With HSEsol, we obtain for the (001) surface of Pd5S2 (C2/c) (5.3 Å film) a calculated band gap of 0.00 eV.

With r2SCAN, we obtain for Ba2Hf3O12Pb2Zr (P-4m2) a calculated band gap of 3.53 eV.

Calculations on the (001) surface of Pt2GeSn (Pmmn) (13.7 Å film) with HSE06 yield a calculated band gap of 0.00 eV.

With HISS, we obtain for the (010) surface of Sr2CaIn2As4 (C2/m) (8.5 Å film) a calculated band gap of 0.36 eV.

Calculations on the (010) surface of LuO2 (C2/m) (7.1 Å film) with HSE06 yield a calculated band gap of 3.84 eV.

In the lab, bulk AgI (wurtzite, P63mc) shows a band gap of 2.8 eV (300 K). Calculations on a free-standing 2D crystal of 4H-silver iodide (layer count 4) with HISS yield a calculated band gap of 3.14 eV.

In experiments on bulk CsAgSe4 (P212121), the band gap is 1.63 eV (optical diffuse reflectance). With MVS, we obtain for the (010) surface of CsAgSe4 (P212121) (8.9 Å film) (remark: doubtful: the cell's symmetry or starting geometry may have kept it from a lower structure) a calculated band gap of 0.55 eV.

With HSE06, we obtain for a (10-10)-oriented surface of Po3Ra2Sr (P-3m1) (17.4 Å thick) a calculated band gap of 1.34 eV.

Calculations on AgCuIn4Sb2Se4 (C222) with LDA yield a calculated band gap of 0.00 eV.

Calculations on Ba4CoGa8Ni3 (Cm) with HSE06 yield a calculated band gap of 0.00 eV.

With HSEsol, we obtain for a (10-10)-oriented surface of GaLiO6Pb2 (P-31m) (14.0 Å thick) a calculated band gap of 1.27 eV.

Calculations on a (101)-oriented surface of Ag2AuS2 (I4/mmm) (10.8 Å thick) with PBEsol yield a calculated band gap of 0.00 eV.